ordered InAs0.2Sb0.8 in Cm was studied in r2SCAN+SOC, where its mean atomic volume equals 33.8 Å3/atom.

Mg6In2C in P4/mmm was studied in r2SCAN, where its ρph(300 K) in the ab plane equals 10.12 μΩ·cm, its c-axis resistivity due to electron-phonon scattering at room temperature equals 24.84 μΩ·cm, its λe-ph equals 0.313 and its electron MFP at room temperature equals 13.80 nm.

Within rVV10, 2H-tungsten diselenide (+3% biaxial strain in the (0001) plane) (remark: without LO-TO splitting) is found to have a highest Γ-point phonon frequency of 279 cm⁻¹. In experiments on unstrained WSe2 (P63/mmc), the highest zone-centre phonon is 310 cm⁻¹ (resonant Raman scattering).

Within HSE06, Cu7Ga in Fm-3m is found to have a lowest q = 0 optical phonon frequency ν_opt (minus sign if imaginary) of 100.7 cm⁻¹.

Within r2SCAN, GeSi2 in Imma (-1% uniaxial strain along [010]) is found to have a lattice parameter a of 3.899 angstrom, a length of lattice vector b of 11.57 angstrom, a unit-cell parameter c of 5.528 angstrom, a ρ_calc of 3.430 g/cc, a mean nearest-neighbor separation of 2.361 angstrom and a shortest Ge nearest-neighbour distance of 2.392 angstrom.

Within r2SCAN, SiGeN2O in P1 (+1.5% biaxial strain in the (001) plane, other dimensions held) is found to have a lowest q = 0 optical phonon frequency ν_opt (minus sign if imaginary) of 151.6 cm⁻¹.

Within SevenNet-0 (machine-learned potential), Sc6SiGeC2 in Fm-3m (-0.8% biaxial strain in the (001) plane) (remark: without LO-TO splitting) is found to have a highest Γ-point phonon frequency of 602 cm⁻¹.

MgCdZn in Imma was studied in MACE-MPA-0 (machine-learned potential), where its lowest q = 0 optical phonon frequency ν_opt (minus sign if imaginary) equals -29.57 cm⁻¹.

Sr2CuO4 in I4/mmm (at 16 GPa) was studied in PET-MAD-S 1.6 (machine-learned potential) (remark: without LO-TO splitting), where its highest Γ-point phonon frequency equals 705 cm⁻¹.

zinc-blende aluminum arsenide in F-43m (at 6 GPa) was studied in PET-OMAD-S (machine-learned potential), where its mean atomic volume equals 21.2 Å3/atom. In the lab, AlAs (F-43m) at ambient pressure shows a volume of 22.67 Å³/atom (diffraction).

Within HSE06, MgZn3STe3 in Amm2 is found to have a formation enthalpy of -0.71 eV/atom.

Within CHGNet 0.3.0 (machine-learned potential), SrGeV2O8 in C2/m is found to have an incompressibility of 41 GPa.

TiO2 (titanium dioxide) in Pna2_1 (+2% uniaxial strain along [010], other dimensions held) was studied in HISS, where its calculated Eg^dir equals 5.642 eV. In the lab, unstrained TiO2 (anatase, I41/amd) shows a smallest direct gap of 3.5 eV.

NbWTi2C4 in R3m was studied in PET-OMAD-S (machine-learned potential) (remark: without LO-TO splitting), where its highest Γ-point phonon frequency equals 704 cm⁻¹.

Mg2In in P-62m was studied in PBEsol, where its formation enthalpy equals -0.11 eV/atom.

Within r2SCAN, ordered Al0.4Ga0.6N in Imm2 is found to have a ρ_calc of 5.024 g/cc, a mean nearest-neighbor separation of 1.905 angstrom, a lattice parameter a of 3.148 angstrom, a length of lattice vector b of 15.74 angstrom, a unit-cell parameter c of 4.444 angstrom and a ⟨d⟩ from the Ga site to its 4 NNs of 1.952 angstrom.

SrBaAgBi in F-43m (on the lattice of SrCaAgBi) was studied in LDA (remark: doubtful), where its density of states within about 0.2 eV of the Fermi energy equals 0.087 states/eV per atom.

Within PET-OMAD-S (machine-learned potential), Sc3AlN4 in Pm-3m is found to have a mean atomic volume of 10.6 Å3/atom.

Within PET-OMAD-S+D3(BJ) (machine-learned potential), Si2STeSe2 in Cm is found to have an incompressibility of 18 GPa.

Within rVV10, Ge3S4Te2 in P3m1 (on the lattice of Sn3S4Te2) is found to have a lowest q = 0 optical phonon frequency ν_opt (minus sign if imaginary) of -37.94 cm⁻¹.

r-BN in R3m (+3% uniaxial strain along [11-20]) was studied in r2SCAN+rVV10 (remark: doubtful: two programs disagree under rev-vdW-DF2), where its lattice thermal conductivity (κxx + κyy + κzz)/3 at room temperature equals 366.2 W/mK, its κL (⊥ c, 300 K) equals 543.0 W/mK, its lattice thermal conductivity in the c direction at room temperature equals 12.60 W/mK and its average lattice thermal conductivity of the isotopically pure crystal at room temperature equals 426.2 W/mK. As measured, unstrained BN (P63/mmc) has a thermal conductivity of 390 W/(m K) (polycrystal, in the basal plane, 295 K, steady state). As measured, unstrained BN (cubic, F-43m) has a thermal conductivity of 6 W/(cm K) (polycrystal). As measured, unstrained BN (hexagonal (α-BN), P63/mmc) has a thermal conductivity of 2.9 W/(m K) (along c).

NbPd5Zn in P4/mmm was studied in PET-OMat-S (machine-learned potential), where its mean atomic volume equals 16.1 Å3/atom.

Li2TlAsI6 in R-3 was studied in GW (G0W0 from HSE06), where its calculated energy gap equals 3.15 eV.

Within r2SCAN+rVV10, W2SeS2Te in Cm (+1% uniaxial strain along [001]) (remark: without LO-TO splitting) is found to have a highest Γ-point phonon frequency of 415 cm⁻¹.